DFT results

compound & symmetry & system & functional & remark & result & expt. \\
\hline
HfZrPtSe6 & P3m1, no. 156 & neutral antisite Pt on the Se sublattice (PtSe) (site 5 of 6), 36-atom cell & optB88-vdW & - & theoretical maximum bandgap in the neighbourhood of the Fermi energy 0.536 eV; theoretical energy gap between occupied and unoccupied states 0.536 eV & - \\
Ca4AuAg2 & R-3m, no. 166 & Ag-site Cd (CdAg), 1 in 8 & DFT-r2SCAN & - & a-axis length 5.177 Å; unit-cell edge length c 25.41 Å; average bond length at the dopant site (8 nearest neighbors) 3.216 Å; ΔV/V (per-atom volumes) 0.816 % & - \\
LaPd2Au & Pmma, no. 51 & - & DFT-PBEsol & without LO-TO splitting & maximum zone-center phonon frequency (no LO-TO splitting) 235 1/cm & - \\
Sr4Mg4Ga3Sn & Pm, no. 6 & - & DFT-HSE06 & - & electronic density of states near the Fermi level (within about 0.4 eV) 0.457 states/eV per atom & - \\
PtPd8Sn2 & - & (001) slab, about 12 Å thick (on the ordered crystal's own axes) & PBEsol+DMFT & - & largest long-lived d-shell local moment in the paramagnetic state 0.069 Bohr magnetons; max. instantaneous d moment 0.684 Bohr magnetons; m*/m_band 1.049 & - \\
Hf3GeO8 & P2/m, no. 10 & neutral Hf vacancy (VHf) (site 1 of 2), 24-atom cell & DFT (LDA) & doubtful & theoretical maximum bandgap in the neighbourhood of the Fermi energy 2.422 eV & - \\
MnCo2Al3 & P4/mmm & neutral Mn-on-Co antisite, 24-atom cell, from the pure elements & PET-OMat-S (machine-learned potential) & - & energy of formation 0.91 eV & - \\
indium bismuthide (InBi) & P-6m2, no. 187 & In-site Sn (SnIn), 1 in 18 & DFT (LDA) & doubtful & substitution energy E_sub 0.10 eV & - \\
RhPdZnGa & F-43m, no. 216 & (110) face, 8.5 Å film & vdW-DF3-opt1 & doubtful & electronic density of states near the Fermi level (within about 0.2 eV) 0.398 states/eV per atom & - \\
Nb5Al & Cmmm, no. 65 & (010) face, 13.6 Å film & HSEsol & - & theoretical energy gap 0.00 eV & - \\
YbNiSb & F-43m & Al substituting for Ni, 1 in 8 & DFT-PBEsol & doubtful & electronic density of states near the Fermi level (within about 0.4 eV) 4.631 states/eV per atom; total spin moment m_s of the cell 2.135 Bohr magnetons & - \\
Nb4NiInC2 & P-6m2 & (11-20) surface, 6.2 Å film & r²SCAN+rVV10 & - & electronic density of states near the Fermi level (within about 0.2 eV) 0.622 states/eV per atom & - \\
SrPt2As2 & P21/c, no. 14 & (010) face, 8.9 Å film & mBEEF & - & vacuum work function 4.06 eV & - \\
AlB2-type tungsten diboride & - & - & MN12-SX & - & theoretical energy gap 0.00 eV & WB2 (P63/mmc): band gap 0 eV (metallic, no gap) \\
Ti5ZnSb2 & I4/mcm, no. 140 & (101) face, 4.6 Å film & DFT-r2SCAN & - & surface energy γ 1.51 J m⁻² & - \\
MgHf2C & R-3m, no. 166 & (11-20) face, 4.9 Å film & TM & - & vacuum work function 3.44 eV & - \\
Ag3Br5 & C2/m, no. 12 & - & PET-OMat-S (machine-learned potential) & - & modulus of rigidity (Hill average) 5.73 GPa; Hill Young's modulus E_H 14.60 GPa; highest zone-center phonon frequency of the computed cell 203.5 1/cm; polycrystalline Poisson's ratio ν (Hill average) 0.274; longitudinal sound speed in the polycrystalline material 1.950 km/s; shear sound speed (polycrystalline) 1.088 km/s & - \\
Ge4Si3 & Cm, no. 8 & Ge-site C (CGe) (site 6 of 8), 1 in 24 & DD-RSH-CAM & - & theoretical maximum bandgap in the neighbourhood of the Fermi energy 1.018 eV; theoretical energy gap between occupied and unoccupied states 1.018 eV & - \\
ScGaAl & P-6m2, no. 187 & Sc-site W (WSc), 1 in 12 & SOGGA & - & electronic density of states near the Fermi level (within about 0.4 eV) 0.377 states/eV per atom & - \\
CsRbPdS2 & Imm2, no. 44 & neutral Li in an interstitial position (Li_{i}), 35-atom cell, from the pure elements & DFT-r2SCAN & - & energy of formation 0.54 eV & - \\
Fe2AlSi & Pm-3m, no. 221 & neutral antisite Fe on the Al sublattice (FeAl) (8-fold site), 32-atom cell, from the pure elements & DFT-r2SCAN & - & energy of formation 0.42 eV & - \\
PbCd3S4 & Cm, no. 8 & (010) face, 6.3 Å film & DFT-PBEsol & - & surface energy γ 0.34 J m⁻² & - \\
HfS2Cl2 & - & I substituting for Cl in a sheet, 1 in 12 & DFT (LDA) & doubtful: it includes the strain energy of another functional's geometry & substitution energy E_sub 1.05 eV & - \\
CeRh2B2C & I4/mmm, no. 139 & (100) face, 7.6 Å film & DFT-PBEsol & - & surface energy γ 2.24 J m⁻² & - \\